* hexagonal InPd2La in P63/mmc: r2SCAN+rVV10 bulk modulus 94 GPa
* orthorhombic BaOHBr in Pnma: HSE06 hybrid DFT calculated band gap 5.8 eV
* cubic NiFe3N in Pm-3m, (310) surface: r2SCAN meta-GGA work function 4.2 eV
* orthorhombic WSm2N4 in Fddd: the Wannier-Mott model (on r2SCAN's masses and permittivity) (remark: by the Wannier-Mott model) binding energy of the lowest singlet exciton on G0W0's levels 0.093 eV
* tetragonal Nb2BaNaO6 in P4/mmm: r2SCAN meta-GGA density 5.61 g/cm³, energy above competing phases 0 meV/atom, cohesive energy 6.23 eV/atom, states at Fermi level 0.18 per eV per atom
* Sc2Ge2O7 in Fd-3m: r2SCAN meta-GGA density 5.20 g/cm³, energy above competing phases -8 meV/atom, cohesive energy 6.02 eV/atom
* orthorhombic AuRh2Y2 in Cmmm: r2SCAN meta-GGA volume 21 Å³/atom
* tetragonal Mg2GeSiP4 in I-4: r2SCAN meta-GGA shear modulus 36 GPa, Young's modulus 94 GPa
* monoclinic MoCu2O5 in C2/m: r2SCAN+U formation energy -1.3 eV/atom
* orthorhombic YFeO3 in Pnma: r2SCAN+U bulk modulus 194 GPa
* chalcopyrite CdSiAs2 in I-42d: HSE06 hybrid DFT calculated band gap 1.5 eV [measured: band gap = 1.6 eV]
* orthorhombic CrCeB4 in Pbam: r2SCAN+DMFT at 600 K with a fixed double counting and no 4f levels on trivalent Ce magnetic ions' share of the states at the poorer edge of the gap by DMFT, taken as 0 if there is no gap or a wide band sets it 0.00 %, mean lasting moment of the Cr atoms by DMFT 0.40 μB
* orthorhombic Cr2VC2 in Cmc21: r2SCAN meta-GGA density 6.43 g/cm³, energy above competing phases 64 meV/atom, cohesive energy 5.56 eV/atom, states at Fermi level 0.69 per eV per atom
* triclinic Zn3(AsO4)2·4H2O in P-1: r2SCAN+rVV10 magnetic moment 0.0 μB/atom
* trigonal MnAgNaTe2 in P3m1: r2SCAN+rVV10 largest atomic moment 4.36 μB, magnetisation 0.00 T, lead of parallel spins over the best other order -49.9 meV per magnetic atom
* trigonal CoBaO2 in P3121, transition: Néel: HSE06 fit to orders mean-field Néel temperature by the fit to orders in HSE06 293 K, Curie-Weiss temperature by the fit to orders in HSE06 -310 K, magnon bandwidth by the fit to orders in HSE06 50 meV, magnon speed by the fit to orders in HSE06 16.9 km/s
* tetragonal Cu2CaP2 in I4/mmm, (103) surface: r2SCAN meta-GGA surface energy 0.4 J/m2
* high-temperature clinoenstatite (MgSiO3) in C2/c: derived from the RPA on the volume (on r2SCAN's orbitals) density by the RPA 3.09 g/cm³ [measured: MgSiO3 (phase not stated): density = 3.18 g/cm³]
* triclinic VAg2Ba2F12 in P-1: r2SCAN+U shear modulus 16 GPa, Young's modulus 42 GPa
* Cu2AlBO4 in I-4: r2SCAN meta-GGA volume 9 Å³/atom
* Cu2GaS3 in Cc: r2SCAN meta-GGA formation energy -0.6 eV/atom
* orthorhombic K2SbF5 in Cmcm: HSE06 hybrid DFT calculated band gap 6.1 eV
* Mg4ZnO5 in C2/m: r2SCAN meta-GGA volume 9 Å³/atom
* tetragonal SnIn2ZnP4 in I-4: r2SCAN meta-GGA formation energy -0.3 eV/atom